* B20 PtAl in P2_13, +0.5% uniaxial strain along [110]: MEAM (force field) average volume per atom 14.5 A^3/atom
* cubic LiSbF6 in Fm-3m: DFT (PBEsol) Hill-averaged Poisson ratio 0.285, polycrystalline P-wave velocity 4.035 km s⁻¹, polycrystalline transverse sound velocity 2.213 km s⁻¹, θD^el 297.1 K
* tetragonal Fe-Ir compound Fe3Ir in P4/mmm, +2.4% biaxial strain in the (001) plane: PBEsol+SOC net magnetic moment μ 2.18 μB per atom
* monoclinic In2Cu2Hf2Se5S in Pm: r2SCAN meta-GGA average volume per atom 24.0 A^3/atom
* tetragonal BeMgO2 (beryllium magnesium oxide) in I-42d: PET-OMat-S (machine-learned potential) (remark: without LO-TO splitting) highest optical phonon frequency at Γ 698 cm-1
* C14H14N4O6 in P-1, at 2 GPa: HSE06+D3 average volume per atom 8.2 A^3/atom; vs measured: C14H14N4O6 (P-1) at ambient pressure: volume = 8.87 Å³/atom (100 K, diffraction)
* Hf2RhAu3 in P4mm: MS2 density of electronic states g(E) within roughly 0.2 eV on either side of the Fermi level 0.444 states/eV per atom
* trigonal Al3B3N3SbP2 in P31m, +1.5% biaxial strain in the (0001) plane: HSE06 hybrid DFT theoretical band-gap energy 1.25 eV
* Ni2CuSn in Fm-3m, +3% uniaxial strain along [110]: r2SCAN meta-GGA theoretical band-gap energy 0.00 eV
* tetragonal Cd4SSe2Te in I-4m2: DFT (PBEsol) density of electronic states g(E) within roughly 0.2 eV on either side of the Fermi level 0.316 states/eV per atom
* Sn2PtS3Se3 in P3m1, +1.6% biaxial strain in the (0001) plane: HSE06+D3 theoretical band-gap energy 0.88 eV
* hexagonal La-Pd compound LaPd3 in P6_3/mmc: MACE-MPA-0 (machine-learned potential) softest optical mode frequency at q = 0 (negative if unstable) 50.89 cm-1
* tetragonal SrCdF4 (strontium cadmium fluoride) in I4_1/a: SevenNet-l3i5 (machine-learned potential) softest optical mode frequency at q = 0 (negative if unstable) 50.54 cm-1
* monoclinic Mn2NbS4 (manganese niobium sulfide) in C2/m: DFT (PBEsol) net magnetic moment μ 0.64 μB per atom
* Ba2IrZnSe6 in Fm-3m: r2SCAN meta-GGA cell length a 10.10 Å, D_calc 6.479 g cm⁻³, mean nearest-neighbour distance 2.717 Å
* HfN in P63/mmc, started as NiAs type: RPA@r²SCAN formation enthalpy -1.39 eV atom⁻¹; vs measured: HfN (Fm-3m): formation enthalpy = -374 kJ/mol (298 K)
* Pd in Fm-3m, +1.5% biaxial strain in the (111) plane: GFN1-xTB (tight binding) total energy per atom referenced to zero strain 2.131 meV per atom, average in-plane stress (tensile positive) 1.562 GPa
* tetragonal BiSeO in I4/mmm: DFT (PBEsol) compression modulus 78 GPa
* tetragonal Ru-Ni-Cu compound RuNi6Cu in P4/mmm: PBEsol+SOC density of electronic states g(E) within roughly 0.2 eV on either side of the Fermi level 1.582 states/eV per atom, maximum site-projected spin moment 0.301 μ_B, largest orbital moment magnitude on any atom 0.021 μ_B
* tetragonal Sc-Pd-Pt compound Sc2PdPt in P4/mmm: PET-OMat-S (machine-learned potential) formation enthalpy -1.06 eV atom⁻¹
* tetragonal Mo-Pt compound MoPt4 in I4/mmm: EAM (force field) (remark: without LO-TO splitting) highest optical phonon frequency at Γ 179 cm-1
* TiP2O6F2 in P-3m1: HSE06+D3 electron effective mass m* 1.38 mₑ
* MnPt4Ni5 in P4/m: PBEsol+SOC (remark: doubtful) net magnetic moment μ 0.65 μB per atom
* NaScO2 in R-3m: r2SCAN meta-GGA (remark: doubtful: the cell is unstable against strain in DFT) elastic constant C11 207.4 GPa, elastic constant C12 56.25 GPa, elastic constant C13 31.88 GPa, elastic constant C33 299.9 GPa, elastic constant C44 -31.14 GPa
* trigonal SnB2O3F2 in P31m: r2SCAN meta-GGA θD^el 520.9 K
* MgZn3Te4 in P3m1: r²SCAN+D4 directional harmonic mean hole mass ⟨1/mh*⟩⁻¹ 0.310 mₑ
* tetragonal Sc4AsSe3 in I4/mmm: DFT (PBEsol) density of electronic states g(E) within roughly 0.2 eV on either side of the Fermi level 0.493 states/eV per atom, shear modulus (VRH average) 49.35 GPa, Young's modulus (Voigt–Reuss–Hill average) 125.3 GPa, elastic constant C11 219.6 GPa, elastic constant C12 30.49 GPa, elastic constant C13 28.26 GPa
* Cu2YMnSe4 in I-42m: MACE-MPA-0 (machine-learned potential) average volume per atom 24.8 A^3/atom
* orthorhombic BaAg2HfSe4 (barium silver hafnium selenide) in I222: DFT (PBEsol) (remark: doubtful) electron effective mass m* 0.60 mₑ
* monoclinic Cu4Ni2SiGeO10 in Cm, +0.75% uniaxial strain along [001]: r2SCAN meta-GGA cell length a 9.425 Å, lattice parameter b 6.245 Å, lattice parameter c 8.021 Å, D_calc 5.081 g cm⁻³, mean nearest-neighbour distance 1.796 Å, shortest Ni–X distance (X in the first shell) 2.017 Å
* orthorhombic Ti-Rh-In-Sn compound Ti3Rh6In2Sn in Immm: HSE06 hybrid DFT density of electronic states g(E) within roughly 0.4 eV on either side of the Fermi level 0.279 states/eV per atom
* wurtzite ZnTe in P63mc, -1.6% biaxial strain in the (10-10) plane: DFT (PBEsol) average volume per atom 27.4 A^3/atom; vs measured: unstrained ZnTe (P63mc): volume = 27.59 Å³/atom (diffraction)